Simulation summary

formula & space group & case & theory & remark & result & experiment \\
\hline
ordered PbS0.25Se0.5Te0.25 & C2/m & +0.75% (001) biaxial strain & r²SCAN & - & V/N 30.3 Å³ per atom & - \\
AgInSe2 (silver indium selenide) & Ama2 & - & r²SCAN & - & calculated band gap 0.00 eV & AgInSe2 (chalcopyrite, I-42d): band gap 1.24 eV (300 K) \\
SnSeTe & C2/m & +0.5% (100) biaxial strain & HSE06 & doubtful: the average over energy may be far from the value at the Fermi level itself, and can even change the other way & DOS near EF (about ±0.2 eV) 0.297 states/eV per atom & - \\
Cl & Cmce & at 6 GPa & rev-vdW-DF2 & without LO-TO splitting & highest optical phonon frequency at Γ 445 cm^-1 & Cl (Cmce) at ambient pressure: highest zone-centre phonon 540 cm⁻¹ (15 K, Raman spectroscopy) \\
BaCu3O4 & Cmmm & +0.75% uniaxial strain along [001] & r²SCAN & - & cell length a 5.514 Å; unit-cell edge length b 10.99 Å; unit-cell parameter c 3.974 Å; calculated density 5.407 g cm⁻³; avg. NN distance rNN 2.034 Å; minimum first-shell distance around Ba 2.815 Å & BaCu3O4 (Cmmm): a = 5.5, b = 10.98, c = 3.92 Å (diffraction, on the paper's own axes) \\
TaPd3TeSe7 & Pm & in the Pt3TaTeSe7 lattice & HSE06+D3(BJ) & - & DOS near EF (about ±0.4 eV) 0.279 states/eV per atom & - \\
Ba2Cu4Zn3Ga & P-4m2 & - & SevenNet-0 (machine-learned potential) & - & formation energy per atom -0.17 eV/atom & - \\
Hf4BC3 & Pm-3m & uniaxially strained by +2.4% along [111] & r²SCAN & - & V/N 13.0 Å³ per atom & - \\